{"compound": "rock-salt AgCl", "space_group": "Fm-3m", "system": "at 2 GPa", "method": "GGA-PBEsol", "calculated electronic band gap [eV]": 0.7, "observed": "AgCl (Fm-3m) at ambient pressure: band gap = 3.2 eV (298 K)"}
{"compound": "hexagonal WRu", "space_group": "P-6m2", "method": "r²SCAN", "lowest optical-branch frequency at the BZ center (negative for an imaginary mode) [cm-1]": 115.6}
{"compound": "Ca4Se3Te", "space_group": "Cm", "method": "MACE-MPA-0+D3(BJ) (machine-learned potential)", "atomic volume [Å^3/atom]": 37}
{"compound": "SiSn", "space_group": "Pm-3m", "method": "GGA-PBEsol", "D(E) averaged from about 0.2 eV below to about 0.2 eV above EF [states/eV per atom]": 0.549, "mean Fermi speed [10⁵ m/s]": 13.82}
{"compound": "trigonal Hf2VSe6", "space_group": "P-3m1", "method": "rev-vdW-DF2", "remark": "doubtful", "cell parameter a [angstrom]": 3.617, "cell length c [angstrom]": 18.26, "mass density [g/cc]": 7.077, "avg. NN distance rNN [angstrom]": 2.617}
{"compound": "orthorhombic Sn2GeSiS8", "space_group": "Cmm2", "method": "revPBE", "remark": "doubtful: it includes the strain energy of another functional's geometry", "ΔEf [eV per atom]": 0.0}
{"compound": "tetragonal germania", "method": "PBEsol+D3(BJ)", "K0 [GPa]": 212, "observed": "bulk modulus = 259 GPa (single crystal, ultrasonics)"}
{"compound": "trigonal Zn2SSe", "space_group": "P3m1", "method": "GGA-PBE", "remark": "without LO-TO splitting", "maximum zone-center phonon frequency (no LO-TO splitting) [cm-1]": 285}
{"compound": "orthorhombic Fe2PtNi", "space_group": "Pmmm", "system": "+4.5% biaxial strain parallel to (010), zero out-of-plane strain", "method": "GGA-PBEsol", "magnetic moment per atom [μ_B/atom]": 1.7}
{"compound": "CrMnSe2", "space_group": "P4/mmm", "method": "WC", "calculated electronic band gap [eV]": 0.0}
{"compound": "monoclinic Pd2GeBi", "space_group": "Cm", "system": "at 2.5 GPa", "method": "GGA-PBE", "longest Ge bond length in the first coordination shell [angstrom]": 2.933, "change in cell volume [%]": -2.395}
{"compound": "magnesium aluminum hydride (MgAl2H8)", "system": "two-dimensional (2D) nanosheet", "method": "PET-OMat-S (machine-learned potential)", "lowest optical-branch frequency at the BZ center (negative for an imaginary mode) [cm-1]": 149.2}
{"compound": "NaCsTe", "space_group": "P4/nmm", "method": "r²SCANh", "calculated Eg (direct) [eV]": 2.350}
{"compound": "LaAlO3", "space_group": "P3m1", "method": "SevenNet-0 (machine-learned potential)", "ΔEf [eV per atom]": -2.8, "observed": "LaAlO3 (perovskite, R-3c): formation enthalpy = -1801.6 kJ/mol (298 K)"}
{"compound": "monoclinic MnCu5", "space_group": "P2/m", "method": "r²SCAN+rVV10", "D(E) averaged from about 0.2 eV below to about 0.2 eV above EF [states/eV per atom]": 0.370, "near-EF spin polarization [%]": -23.80, "max. atomic spin moment ms [μ_B]": 3.856}
{"compound": "hexagonal TiCo6Al6", "space_group": "P6/mmm", "method": "SevenNet-l3i5 (machine-learned potential)", "K0 [GPa]": 165}
{"compound": "orthorhombic HgMg3S2Se2", "space_group": "Cmm2", "method": "PET-OMat-S (machine-learned potential)", "atomic volume [Å^3/atom]": 26}
{"compound": "tetragonal Hf4Sn2SiGeO16", "space_group": "P-4m2", "method": "GGA-PBE", "electron effective mass m* [m₀]": 0.51}
{"compound": "BiInSb4Te9", "system": "two-dimensional (2D) nanosheet", "method": "GGA-PBE", "remark": "doubtful: the k-points may have missed a band edge, or a crossing of bands", "hole effective mass (harmonic mean over directions) [m₀]": 0.519}
{"compound": "TiWMo2Si8", "space_group": "I-4m2", "method": "PET-OMAD-S (machine-learned potential)", "elastic stiffness c44 [GPa]": 159.8}
{"compound": "tetragonal BTO (BaTiO3)", "space_group": "I4/m", "system": "under biaxial strain of +2% in the (001) plane", "method": "PET-OMat-S (machine-learned potential)", "atomic volume [Å^3/atom]": 16, "observed": "unstrained BaTiO3 (R3m): volume = 12.83 Å³/atom (diffraction)"}
{"compound": "orthorhombic Pd4Co2Si3", "space_group": "Amm2", "system": "↑↓↑↓ spin stacking of (010) planes", "method": "r²SCAN", "remark": "doubtful: it includes the strain energy of another functional's geometry", "E − E(FM start) [meV per Co atom]": 61.20}
{"compound": "orthorhombic TlNbS3", "space_group": "Pnma", "method": "GGA-PBE", "ΔEf [eV per atom]": -0.8}
{"compound": "rhombohedral Ga4AlP5", "space_group": "R3m", "method": "r²SCAN", "hole effective mass (harmonic mean over directions) [m₀]": 0.252}
{"compound": "tetragonal Sr2RuSnO6", "space_group": "P4/mmm", "system": "at 5 GPa", "method": "AM05", "magnetic moment per atom [μ_B/atom]": 0.0}
{"compound": "Co2NiSi6", "space_group": "I4/mmm", "method": "MACE-MPA-0 (machine-learned potential)", "remark": "without LO-TO splitting", "maximum zone-center phonon frequency (no LO-TO splitting) [cm-1]": 366}
{"compound": "Ta3Ni4B7", "space_group": "Cmcm", "method": "GGA-PBE", "atomic volume [Å^3/atom]": 9}
{"compound": "monoclinic In2Ga3AlP6", "space_group": "Cm", "method": "HSE06@PBE", "calculated Eg (direct) [eV]": 1.942}
{"compound": "B2 VRu", "system": "under biaxial strain of -2% in the (001) plane", "method": "LDA", "atomic volume [Å^3/atom]": 13, "observed": "unstrained VRu (Pm-3m): volume = 13.50 Å³/atom (diffraction)"}
{"compound": "cubic Ni2AlGe", "space_group": "Fm-3m", "method": "GGA-PBE", "remark": "without LO-TO splitting", "maximum zone-center phonon frequency (no LO-TO splitting) [cm-1]": 279}
{"compound": "SrCaTi2O6", "space_group": "P4/mmm", "system": "on the lattice of BaCaTi2O6", "method": "r²SCAN", "avg. NN distance rNN [angstrom]": 2.118, "mean Sr-site bond distance (CN = 12) [angstrom]": 2.798}
{"compound": "tetragonal Hg2SSe", "space_group": "P-4m2", "system": "+1% uniaxial deformation along [001]", "method": "PET-MAD-S 1.6 (machine-learned potential)", "lowest optical-branch frequency at the BZ center (negative for an imaginary mode) [cm-1]": 23.46}